DFT results

| crystal | space group | system | method | remark | result | measured |
|---|---|---|---|---|---|---|
| trigonal Cd2Au2YMg | P-3m1 | (0001) biaxial strain, ε = +1% | PET-MAD-S 1.6 (machine-learned potential) | - | lowest zone-center optical phonon frequency (negative if imaginary) 46.64 cm⁻¹ | - |
| tetragonal ZnNi2Au | I-4m2 | - | HSE06 | - | E_f 0.0 eV/atom | - |
| orthorhombic PbTi8Ge3 | Imm2 | - | r2SCAN | without LO-TO splitting | maximum zone-center phonon frequency (no LO-TO splitting) 310 cm⁻¹ | - |
| Heusler Fe2MnSi | - | uniaxial strain ∥ [001]: +1.5%, transverse dimensions constant | r2SCAN+SOC | - | magnetic moment per atom 0.8 μ_B/atom | unstrained Fe2MnSi (Fm-3m): saturation moment per atom 0.55 μB (polycrystal, 3 K, vibrating sample magnetometry) |
| tetragonal ordered ZrTiSi0.25Ge0.75 | I4mm | - | HSE06 | - | E_f -0.8 eV/atom | - |
| monoclinic InKCs2Br2Cl2 | P2/m | - | r2SCAN | - | direction-averaged optical dielectric constant 2.839; mean long-wavelength refractive index 1.685 | - |
| orthorhombic ordered Cs0.5Rb0.5K0.25Na0.75S | Fmm2 | - | PBEsol | - | E_f -1.1 eV/atom | - |
| monoclinic N2S3O | Cc | under 2 GPa pressure | r2SCAN+rVV10 | - | calculated Eg 2.2 eV | - |
| CrAlS3 | Cmc21 | - | r2SCAN+rVV10 | - | cell parameter a 3.596 Å; cell parameter along the b axis 18.40 Å; unit-cell parameter c 5.832 Å; mass per unit volume 3.014 g/cc; mean nearest-neighbor separation 2.267 Å; average bond length from Al to its 4 closest atoms 2.246 Å | - |
| orthorhombic ordered Mg0.4Cd0.4Zn0.2Te | Imm2 | - | r2SCAN | - | CBM effective mass 0.15 m₀ | - |
| tetragonal Nb2S | P4/nmm | - | BEEF-vdW | - | calculated Eg 0.0 eV | - |
| hexagonal Zn2RuGe | P6_3/mmc | - | r2SCAN | - | E_f -0.1 eV/atom | - |
| hexagonal ordered Mg0.75Hg0.25O | P-6m2 | - | SevenNet-l3i5 (machine-learned potential) | - | C44 52.69 GPa; Poisson's ratio from the Hill-averaged bulk and shear moduli 0.411 | - |
| hcp Ag | - | - | HSE12s | without LO-TO splitting | maximum zone-center phonon frequency (no LO-TO splitting) 157 cm⁻¹ | - |
| rhombohedral NbBiSn2O6 | R3 | - | r2SCAN+rVV10 | - | lowest zone-center optical phonon frequency (negative if imaginary) 47.08 cm⁻¹ | - |
| monoclinic AuSbO2 | P2_1/m | - | PBEsol | - | mass per unit volume 9.213 g/cc; mean nearest-neighbor separation 2.048 Å; cell parameter a 6.266 Å; cell parameter along the b axis 3.339 Å; unit-cell parameter c 6.499 Å; conventional unit cell angle β 111.6 degrees | - |
| monoclinic GaAl2InSc2N6 | Pm | - | evGW0@r2SCAN | - | calculated Eg 3.2 eV | - |
| orthorhombic SnSi2O6 | Ima2 | - | HSE06 | - | E_f -2.4 eV/atom | - |
| trigonal RuNb2 | P-3m1 | under 8 GPa pressure | r2SCAN | - | cell parameter a 4.478 Å; unit-cell parameter c 5.469 Å; mass per unit volume 10.03 g/cc; mean nearest-neighbor separation 2.719 Å; shortest Nb–X distance (X in the first shell) 2.712 Å; distance from niobium to the furthest atom in its first coordination sphere 2.757 Å | - |
| AuCu2PSe4 | I-42m | - | HSE06 | - | E_f -0.2 eV/atom | - |
| monoclinic ordered SrZn0.5Cd0.5OTe | Cm | - | PBEsol | - | ε(0) 13 | - |
| kesterite SnZnCu2S4 | - | (001) biaxial strain, ε = +1.2% | PBEsol | without LO-TO splitting | maximum zone-center phonon frequency (no LO-TO splitting) 334 cm⁻¹ | unstrained SnZnCu2S4 (I-4): highest zone-centre phonon 352 cm⁻¹ (single crystal, polarised Raman scattering) |
| rhombohedral Ge7S2Se2Te3 | R-3m | - | PBEsol | - | mean atomic volume 22 Å3/atom | - |
| tetragonal AlTi2 | I4/mmm | - | LDA | - | density of states within about 0.2 eV of the Fermi energy 0.679 states/eV per atom; ⟨vF⟩ 3.120 10⁵ m/s | - |
| La3ZnCd2 | P4/mmm | - | PBEsol | - | incompressibility 51 GPa | - |
| Sn3Ge5 | P-4m2 | -0.75% biaxial strain in the (110) plane | HISS | - | mean atomic volume 26 Å3/atom | - |
| MgCd2ZnSSe3 | Pm | - | r2SCAN | - | lowest zone-center optical phonon frequency (negative if imaginary) 33.63 cm⁻¹ | - |
| hexagonal GaBNAs | P-6m2 | under 2 GPa pressure | r2SCAN+D3(BJ) | - | cell parameter a 3.265 Å; mass per unit volume 4.655 g/cc; mean nearest-neighbor separation 1.885 Å; shortest B–X distance (X in the first shell) 1.885 Å; distance from boron to the furthest atom in its first coordination sphere 1.885 Å; volumetric change -5.844 % | - |
| cubic GaIrTiZn | F-43m | - | r2SCAN | - | mean atomic volume 14 Å3/atom | - |
| Th4N4Cl3F | Cm | - | DD-RSH-CAM | - | calculated Eg 4.0 eV | - |
| monoclinic K3Fr2I2Br3 | C2/m | - | HSE06 | - | calculated direct gap Eg,dir 4.704 eV; mh* (harmonic average over directions) 1.675 m₀ | - |
| orthorhombic ordered BeCdS0.5Te1.5 | Pmm2 | cell parameters taken from Be2Hg2STe3 | HSE06 | - | calculated Eg 1.9 eV | - |